Calculations on YFeNi3B [P6/mmm, no. 191] with PBE yield an E_form of -0.39 eV/atom.
With MS2, we obtain for ScCu2InO4 [C2/m] (remark: doubtful: it includes the strain energy of another functional's geometry) an E_form of -1.74 eV/atom.
Calculations on TaV4Si3 [I4/mcm, no. 140] with PBEsol yield an E_form of -0.54 eV/atom.
Calculations on InLiSe [P4/mmm] with WC yield an E_form of -0.49 eV/atom.
With SevenNet-0 (machine-learned potential), we obtain for CoPd2NiGe4 [Pm, no. 6] (remark: doubtful: it relaxed to a cell whose proportions differ from the given one's by over 8%) an E_form of -0.33 eV/atom.
With SevenNet-l3i5 (machine-learned potential), we obtain for Pb4Sn2Sb2O13 [Imm2] an E_form of -1.45 eV/atom.
Calculations on ScTaO4 [P-4m2, no. 115] with revPBE (remark: doubtful: it includes the strain energy of another functional's geometry) yield an E_form of -2.83 eV/atom.
With PBEsol+D3, we obtain for Rb2SnF6 [Fm-3m] an E_form of -2.84 eV/atom.
With PBEsol, we obtain for AgCuPdSn [Pmm2, no. 25] an E_form of -0.18 eV/atom.
With PBEsol, we obtain for InAgO [Cmme] (remark: doubtful: it includes the strain energy of another functional's geometry) an E_form of -0.29 eV/atom.
Calculations on NbNi3 [Pmmn, no. 59] with PBEsol yield an E_form of -0.33 eV/atom. In the lab, it shows a formation enthalpy of -127.2 kJ/mol (powder, calorimetry).
Calculations on hexagonal MnPtGa with PET-OMat-S (machine-learned potential) yield an E_form of -0.45 eV/atom.
With MACE-MPA-0 (machine-learned potential), we obtain for RbCuTiN2 [P-4m2, no. 115] an E_form of -0.53 eV/atom.
Calculations on Sn2CGe [R3m] with SevenNet-0 (machine-learned potential) (remark: doubtful: it relaxed to a cell whose proportions differ from the given one's by over 8%) yield an E_form of 0.63 eV/atom.
Calculations on In2GeSiO7 [Cm, no. 8] with PBE (remark: doubtful: it includes the strain energy of another functional's geometry) yield an E_form of -1.87 eV/atom.
With PBE, we obtain for Pb3Sn2S2Se3 [R3m, no. 160] an E_form of -0.50 eV/atom.
With PBE, we obtain for ZrTiWN3 [P3m1, no. 156] (remark: doubtful: it includes the strain energy of another functional's geometry) an E_form of -1.17 eV/atom.
With vdW-DF-C09, we obtain for ZrSi3O8 [R3m, no. 160] (remark: doubtful: it includes the strain energy of another functional's geometry) an E_form of -2.74 eV/atom.
With LDA, we obtain for CuAsTe2 [P-4m2] (remark: doubtful: it includes the strain energy of another functional's geometry) an E_form of 0.13 eV/atom.
With PW91, we obtain for CuInO2 [P-6m2] an E_form of -0.86 eV/atom.
With PBEsol, we obtain for VMo2N3 [P-6m2, no. 187] an E_form of -0.86 eV/atom.
With r²SCAN, we obtain for InScO3 [P63/mmc] an E_form of -2.78 eV/atom.
With r²SCAN+rVV10, we obtain for SrZrC2I2 [Cm, no. 8] (remark: doubtful: it includes the strain energy of another functional's geometry) an E_form of -0.92 eV/atom.
Calculations on zinc-blende SiGe with LDA (remark: doubtful: it includes the strain energy of another functional's geometry) yield an E_form of 0.01 eV/atom.